Computed values

intermetallic PdCd3 (space group #221), on the lattice of PdAu3
functional: DFT-PBE
theoretical E_gap: 0.0 eV

CdI2-type MgBr2, -0.5% biaxial strain in the (0001) plane
functional: GW (G0W0@PBE)
theoretical E_gap: 6.5 eV
experimental value: unstrained MgBr2 (P-3m1): band gap 8.2 eV

ordered SnS1.25Se0.75, two-dimensional crystal, +1.2% biaxial strain in its plane
functional: HSE06@PBE
theoretical E_gap: 1.7 eV

intermetallic CrFeCuGa (space group #99)
functional: DFT (LDA)
theoretical E_gap: 0.0 eV

ordered Sn0.25Ge0.375Si0.375 (space group #156), at 2 GPa
functional: PBE+SOC
theoretical E_gap: 0.0 eV

TlInS2-II (space group #166)
functional: DFT-PBE
theoretical E_gap: 0.5 eV
experimental value: TlInS2 (C2/c): band gap 2.2 eV (indirect)

ordered AlP0.75As0.25 (space group #38)
functional: DFT (r2SCAN)
theoretical E_gap: 1.7 eV

α-Si3N4, -2.4% biaxial strain in the (0001) plane, other dimensions held
functional: PBE0@PBE
theoretical E_gap: 7.2 eV
experimental value: unstrained Si3N4 (P31c): optical gap 5.6 eV (powder, diffuse reflectance edge)

ordered PbS0.5Se0.5 (space group #156)
functional: hybrid DFT (HSE06)
theoretical E_gap: 0.2 eV
experimental value: PbS0.5Se0.5 (alloy, Fm-3m): band gap 0.33 eV (300 K)

bismuth manganese oxide BiMnO3 (space group #160)
functional: DFT-PBEsol
theoretical E_gap: 0.0 eV
experimental value: BiMnO3 (monoclinic distorted perovskite, C2/c): band gap 0.9 eV (powder, soft X-ray emission and absorption)

intermetallic Fe2Pt3 (space group #166), -1.5% biaxial strain in the (0001) plane, other dimensions held
functional: DFT (LDA)
theoretical E_gap: 0.0 eV

Sr2ZnMoO6 (space group Fm-3m), at 4.5 GPa
functional: DFT-PBEsol
theoretical E_gap: 2.0 eV
experimental value: Sr2ZnMoO6 (I4/m) at ambient pressure: band gap 2.7 eV (powder, diffuse reflectance)

intermetallic LaGa2 (space group #191), -0.75% biaxial strain in the (0001) plane
functional: DFT (r2SCAN)
theoretical E_gap: 0.0 eV
experimental value: unstrained LaGa2 (P6/mmm): band gap 0 eV (a metal, no gap)

potassium palladium fluoride K2PdF6 (space group #225)
functional: DFT (LDA)
theoretical E_gap: 2.2 eV

ordered PdGe0.5Si0.5 (space group #11), +3% shear strain between [001] and [100]
functional: rSCAN
theoretical E_gap: 0.0 eV

barium hafnium oxide BaHf2O5 (space group #12), +2.25% uniaxial strain along [010], other dimensions held
functional: HSE06@PBE
theoretical E_gap: 5.0 eV

BAl2N3 (space group Immm)
functional: GW (G0W0@PBE)
theoretical E_gap: 3.3 eV

Hf2N2O (space group #9)
functional: hybrid DFT (HSE06)
theoretical E_gap: 3.5 eV

ZnSiN2 (space group #156)
functional: GW (G0W0@PBE)
theoretical E_gap: 2.0 eV

scandium lutetium aluminum oxide ScLuAl2O6 (space group #164), at 5 GPa
functional: TPSS
theoretical E_gap: 4.3 eV

tetragonal BaC2 (space group #139)
functional: HSE06@PBE
theoretical E_gap: 2.6 eV

TaNbCo6 (space group P-6m2), +2.4% biaxial strain in the (0001) plane, other dimensions held
functional: DFT-PBEsol
theoretical E_gap: 0.0 eV

GaSbSeTe2, two-dimensional crystal
functional: hybrid DFT (HSE06)
theoretical E_gap: 1.1 eV

gallium aluminum arsenide GaAl2As3 (space group #156)
functional: GW (G0W0@PBE)
theoretical E_gap: 1.7 eV